DFT results

We ran r2SCAN0 on the neutral V_Se defect (site 4 of 4) in ordered W0.75Mo0.25Se2 (Imm2) (supercell of 24 atoms) and found that its calculated largest E_g near the Fermi energy is 1.504 eV and its calculated HOMO-LUMO gap is 1.504 eV.
We ran r2SCAN+rVV10 on manganous oxide (MnO) (R-3m) (+4.5% biaxial strain in the (0001) plane) and found that its calculated largest E_g near the Fermi energy is 1.391 eV and its calculated HOMO-LUMO gap is 1.391 eV. Experiment gives unstrained MnO (Fm-3m) a band gap of 4.13 eV (powder, UV-vis spectroscopy).
We ran DFT (PBEsol) on the Hg_Ga defect (4-fold site) in β-gallium sesquioxide (C2/m) (dopant: Hg, 12.5%) and found that its calculated largest E_g near the Fermi energy is 1.327 eV and its calculated HOMO-LUMO gap is 0.000 eV. Measurements on undoped Ga2O3 (C2/m) find a band gap of 4.8 eV (approximate).
We ran r2SCAN meta-GGA on the Cl_Se defect in a sheet of WSeTe (1 in every 12 substituted) and found that its calculated largest E_g near the Fermi energy is 1.314 eV and its calculated HOMO-LUMO gap is 0.000 eV.
We ran DFT-LDA on Si substituting for Al in CuAlGe2P4 (I-4) (1 in 4) and found that its calculated largest E_g near the Fermi energy is 0.330 eV and its calculated HOMO-LUMO gap is 0.000 eV.
We ran HSE06@PBE on the N_O defect in rutile tin(IV) oxide (+3% equibiaxial strain parallel to (001), N doping level 12.5%) and found that its calculated largest E_g near the Fermi energy is 2.704 eV, its calculated HOMO-LUMO gap is 2.704 eV, its net μ_spin per cell is 1 Bohr magnetons and its largest atomic spin magnetic moment is 0.312 Bohr magnetons. Experiment gives undoped SnO2 (P42/mnm) a band gap of 3.54 eV.
When ordered In0.5Al1.5O3 (R3) is calculated with r2SCAN meta-GGA, the calculated largest E_g near the Fermi energy is 4.505 eV and the calculated HOMO-LUMO gap is 4.505 eV.
When a neutral Pd vacancy in Li2PdO2 (Immm) (45-atom cell) is calculated with DFT (PBE) (remark: doubtful: the moment doesn't fit the electron count, so bands are partly filled on this k-mesh), the calculated largest E_g near the Fermi energy is 1.075 eV and the calculated HOMO-LUMO gap is 0.000 eV.
When the neutral V_Hg defect (site 2 of 2) in Hg5In2Te8 (I-4m2) (supercell of 30 atoms) is calculated with mBJ, the calculated largest E_g near the Fermi energy is 0.909 eV and the calculated HOMO-LUMO gap is 0.909 eV. In experiments on undoped Hg5In2Te8 (sphalerite superlattice), the band gap is 0.7 eV (298 K).
When ordered GaSe0.625S0.375 (P3m1) is calculated with DFT-LDA, the calculated largest E_g near the Fermi energy is 0.913 eV and the calculated HOMO-LUMO gap is 0.913 eV.
When PdSeS (P21/c) is calculated with B3LYP, the calculated largest E_g near the Fermi energy is 1.284 eV and the calculated HOMO-LUMO gap is 1.284 eV. As measured, PdSeS (alloy, Pbca) has a band gap of 0.65 eV.
We ran HSE03 on ZrOSe (P4/nmm) and found that its calculated largest E_g near the Fermi energy is 1.205 eV and its calculated HOMO-LUMO gap is 1.205 eV.